Calculations on Ta4NbVN6 (space group P-6, #174) ((1+1) SL) with SevenNet-0 (machine-learned potential) yield a Hill shear modulus of 68.85 GPa, a VRH Young's modulus of 191.2 GPa, an elastic stiffness constant C11 of 338.2 GPa, an elastic stiffness constant C12 of 254.1 GPa, an elastic stiffness constant C13 of 228.8 GPa and an elastic stiffness constant C33 of 513.8 GPa. Calculations on Fe4CoNiPt2 (space group Pmmm, #47) ((1+1) SL) with EAM (force field) yield a Hill shear modulus of 41.61 GPa and a VRH Young's modulus of 115.3 GPa. With PET-OMat-S (machine-learned potential), we obtain for PdNiSe4 (space group P2/m, #10) a Hill shear modulus of 21.49 GPa, a VRH Young's modulus of 56.99 GPa and a highest Γ-point phonon frequency of the simulation cell of 256.9 cm⁻¹. With PET-MAD-S 1.6 (machine-learned potential), we obtain for TaNbCN (space group P321, #150) ((1+1) SL) a Hill shear modulus of 156.7 GPa, a VRH Young's modulus of 395.8 GPa, an elastic stiffness constant C11 of 459.6 GPa, an elastic stiffness constant C12 of 217.1 GPa, an elastic stiffness constant C13 of 136.7 GPa and an elastic stiffness constant C33 of 605.5 GPa. With MACE-MPA-0 (machine-learned potential), we obtain for MgZnCd2O4 (space group Pm, #6) ((2+2) SL) a Hill shear modulus of 27.17 GPa, a VRH Young's modulus of 74.73 GPa, a ν (Hill average) of 0.375, a longitudinal acoustic velocity (polycrystalline average) of 5.007 km/s, a vt (polycrystal) of 2.238 km/s and a Debye temperature from elastic constants of 308.4 K. Calculations on SnGePAs (space group Cm, #8) with PET-OMat-S (machine-learned potential) yield a Hill shear modulus of 27.94 GPa, a VRH Young's modulus of 71.08 GPa, a ν (Hill average) of 0.272, a longitudinal acoustic velocity (polycrystalline average) of 3.988 km/s, a vt (polycrystal) of 2.232 km/s and a Debye temperature from elastic constants of 264.0 K. Calculations on FeCoPdPtB4 (space group Pm) (1 + 1 superlattice) with SevenNet-0 (machine-learned potential) (remark: doubtful: it relaxed to a cell whose proportions differ from the given one's by over 8%) yield a Hill shear modulus of 39.50 GPa, a VRH Young's modulus of 111.5 GPa and a highest Γ-point phonon frequency of the simulation cell of 620.4 cm⁻¹. Calculations on FeCoPdNi (space group R3m) with EAM (force field) yield a Hill shear modulus of 51.35 GPa, a VRH Young's modulus of 138.6 GPa, an elastic stiffness constant C11 of 247.7 GPa, an elastic stiffness constant C12 of 118.7 GPa, an elastic stiffness constant C13 of 95.83 GPa and an elastic stiffness constant C33 of 265.6 GPa. With PET-OMat-S (machine-learned potential), we obtain for MnCoAs (space group F-43m, #216) a Hill shear modulus of 52.35 GPa, a VRH Young's modulus of 139.4 GPa, an elastic stiffness constant C11 of 196.2 GPa, an elastic stiffness constant C12 of 108.0 GPa, an elastic stiffness constant C44 of 58.71 GPa and a highest Γ-point phonon frequency of the simulation cell of 264.7 cm⁻¹. Calculations on Sr2SeSO6 (space group Pm) (1 + 1 superlattice) with MACE-MPA-0 (machine-learned potential) yield a Hill shear modulus of 21.40 GPa, a VRH Young's modulus of 56.81 GPa, a highest Γ-point phonon frequency of the simulation cell of 869.5 cm⁻¹, a ν (Hill average) of 0.327, a longitudinal acoustic velocity (polycrystalline average) of 4.516 km/s and a vt (polycrystal) of 2.288 km/s. Calculations on Cu6PdRhN2 (space group P4/mmm, #123) ((1+1) SL) with MACE-MPA-0 (machine-learned potential) yield a Hill shear modulus of 56.61 GPa and a VRH Young's modulus of 150.8 GPa. With PBEsol, we obtain for Cd4TeSSe2 (space group P3m1, #156) ((1+1) SL) (remark: doubtful) a Hill shear modulus of 11.45 GPa, a VRH Young's modulus of 31.91 GPa, an elastic stiffness constant C11 of 64.92 GPa, an elastic stiffness constant C12 of 47.30 GPa, an elastic stiffness constant C13 of 37.10 GPa and an elastic stiffness constant C33 of 76.38 GPa. With SevenNet-l3i5 (machine-learned potential), we obtain for Co2Cu2AlGaAs2 (space group Pm, #6) ((1+1) SL) (remark: doubtful: it relaxed to a cell whose proportions differ from the given one's by over 8%) a Hill shear modulus of 29.34 GPa, a VRH Young's modulus of 81.22 GPa and a highest Γ-point phonon frequency of the simulation cell of 317.1 cm⁻¹. Calculations on tetragonal WSi2 with PET-MAD-S 1.6 (machine-learned potential) yield a Hill shear modulus of 176.9 GPa, a VRH Young's modulus of 411.9 GPa, an elastic stiffness constant C11 of 379.8 GPa, an elastic stiffness constant C12 of 117.9 GPa, an elastic stiffness constant C13 of 89.94 GPa and an elastic stiffness constant C33 of 490.6 GPa. Experiment gives it a shear modulus of 204 GPa, a Young's modulus of 468 GPa, a C11 of 442.8 GPa, a C12 of 121.7 GPa, a C13 of 81 GPa and a C33 of 552.3 GPa. Calculations on Al3Ga3P2As4 (space group Pmn21, #31) ((2+2) SL) with MACE-MPA-0 (machine-learned potential) yield a Hill shear modulus of 38.15 GPa and a VRH Young's modulus of 98.61 GPa. With SevenNet-l3i5 (machine-learned potential), we obtain for MnFeCo2Pd2Ni2 (space group Pmmm) (1 + 1 superlattice) a Hill shear modulus of 69.68 GPa, a VRH Young's modulus of 182.9 GPa, a ν (Hill average) of 0.312, a longitudinal acoustic velocity (polycrystalline average) of 5.229 km/s, a vt (polycrystal) of 2.730 km/s and a Debye temperature from elastic constants of 392.8 K. With PET-MAD-S 1.6+D3(BJ) (machine-learned potential), we obtain for Sc4AlGaN6 (space group Pmmn) (2 + 2 superlattice) a Hill shear modulus of 155.9 GPa and a VRH Young's modulus of 375.6 GPa. Calculations on CdHgZn2Te4 (space group P3m1, #156) ((1+1) SL) with Stillinger-Weber (force field) yield a Hill shear modulus of 18.69 GPa, a VRH Young's modulus of 49.67 GPa, an elastic stiffness constant C11 of 80.58 GPa, an elastic stiffness constant C12 of 37.86 GPa, an elastic stiffness constant C13 of 31.89 GPa and an elastic stiffness constant C33 of 71.54 GPa. With PET-OMAD-S (machine-learned potential), we obtain for InGaPAs (space group Pmm2) (1 + 1 superlattice) a Hill shear modulus of 32.02 GPa, a VRH Young's modulus of 82.35 GPa, a ν (Hill average) of 0.286, a theoretical Vickers hardness (Hv, empirical model) of 4.834 GPa, a longitudinal acoustic velocity (polycrystalline average) of 4.611 km/s and a vt (polycrystal) of 2.524 km/s. With Stillinger-Weber (force field), we obtain for Zn4TeSeS2 (space group Pm, #6) ((2+2) SL) a Hill shear modulus of 35.49 GPa, a VRH Young's modulus of 93.82 GPa, a ν (Hill average) of 0.322, a longitudinal acoustic velocity (polycrystalline average) of 5.293 km/s, a vt (polycrystal) of 2.713 km/s and a Debye temperature from elastic constants of 318.5 K. Calculations on MgCdSi2P4 (space group I-4, #82) with MACE-MPA-0 (machine-learned potential) yield a Hill shear modulus of 30.83 GPa, a VRH Young's modulus of 82.07 GPa, an elastic stiffness constant C11 of 125.9 GPa, an elastic stiffness constant C12 of 70.86 GPa, an elastic stiffness constant C13 of 66.74 GPa and an elastic stiffness constant C33 of 86.05 GPa. With Stillinger-Weber (force field), we obtain for ZnCdHg2S4 (space group Pm, #6) ((1+1) SL) a Hill shear modulus of 26.58 GPa, a VRH Young's modulus of 70.41 GPa and a highest Γ-point phonon frequency of the simulation cell of 423.3 cm⁻¹. With PET-OMAD-S+D3(BJ) (machine-learned potential), we obtain for BaSrZnMoO6 (space group F-43m, #216) ((1+1) SL) a Hill shear modulus of 67.81 GPa, a VRH Young's modulus of 177.1 GPa, a highest Γ-point phonon frequency of the simulation cell of 821.8 cm⁻¹, a ν (Hill average) of 0.306, a longitudinal acoustic velocity (polycrystalline average) of 6.155 km/s and a vt (polycrystal) of 3.254 km/s. With PET-OMAD-S (machine-learned potential), we obtain for Li2HfV (space group Pmmm, #47) a Hill shear modulus of 21.06 GPa, a VRH Young's modulus of 56.31 GPa and a highest Γ-point phonon frequency of the simulation cell of 448.2 cm⁻¹. With PET-OMAD-S (machine-learned potential), we obtain for Li3PSe2S2 (space group Fmm2) (1 + 1 superlattice) a Hill shear modulus of 9.40 GPa, a VRH Young's modulus of 25.65 GPa, a highest Γ-point phonon frequency of the simulation cell of 514.4 cm⁻¹, a ν (Hill average) of 0.364, a longitudinal acoustic velocity (polycrystalline average) of 4.000 km/s and a vt (polycrystal) of 1.851 km/s. With PET-MAD-S 1.6 (machine-learned potential), we obtain for In2AlGaAs2Bi2 (space group Pmm2, #25) ((1+1) SL) a Hill shear modulus of 24.41 GPa and a VRH Young's modulus of 62.66 GPa. Calculations on RuNiSi2 (space group Pmn21, #31) with PET-OMat-S (machine-learned potential) yield a Hill shear modulus of 96.60 GPa, a VRH Young's modulus of 247.8 GPa and a highest Γ-point phonon frequency of the simulation cell of 469.4 cm⁻¹. Calculations on TaWMo4 (space group Cmme, #67) ((2+2) SL) with EAM (force field) yield a Hill shear modulus of 117.0 GPa, a VRH Young's modulus of 305.6 GPa, a ν (Hill average) of 0.306, a longitudinal acoustic velocity (polycrystalline average) of 5.684 km/s, a vt (polycrystal) of 3.008 km/s and a Debye temperature from elastic constants of 397.1 K. With MACE-MPA-0 (machine-learned potential), we obtain for Al2PAs (space group R3m, #160) a Hill shear modulus of 39.02 GPa, a VRH Young's modulus of 102.4 GPa, an elastic stiffness constant C11 of 152.0 GPa, an elastic stiffness constant C12 of 64.48 GPa, an elastic stiffness constant C13 of 55.80 GPa and an elastic stiffness constant C33 of 162.3 GPa. Calculations on zinc-blende GaSb (space group F-43m, #216) with PBE yield a Hill shear modulus of 28.65 GPa, a VRH Young's modulus of 70.84 GPa, an elastic stiffness constant C11 of 71.93 GPa, an elastic stiffness constant C12 of 31.15 GPa, an elastic stiffness constant C44 of 35.99 GPa and a ν (Hill average) of 0.236. As measured, GaSb (F-43m) has a shear modulus of 34.2 GPa (isotropic average of measured elastic constants), a Young's modulus of 85 GPa (polycrystal, 298 K), a C11 of 88.5 GPa (ZnS type, single crystal, adiabatic), a C12 of 40.3 GPa (at 298 K, from ultrasonic wave velocities), a C44 of 44.4 GPa and a Poisson's ratio of 0.3 (sphalerite). Calculations on NbCrAlC (space group P63mc) with PET-OMat-S (machine-learned potential) yield a Hill shear modulus of 105.9 GPa, a VRH Young's modulus of 258.6 GPa, an elastic stiffness constant C11 of 288.6 GPa, an elastic stiffness constant C12 of 80.53 GPa, an elastic stiffness constant C13 of 99.69 GPa and an elastic stiffness constant C33 of 255.0 GPa. With PET-MAD-S 1.6 (machine-learned potential), we obtain for Cs2SnBr3Cl3 (space group R-3m, #166) ((2+2) SL) a Hill shear modulus of 5.94 GPa, a VRH Young's modulus of 15.20 GPa, a ν (Hill average) of 0.279, a longitudinal acoustic velocity (polycrystalline average) of 2.225 km/s, a vt (polycrystal) of 1.232 km/s and a Debye temperature from elastic constants of 125.6 K.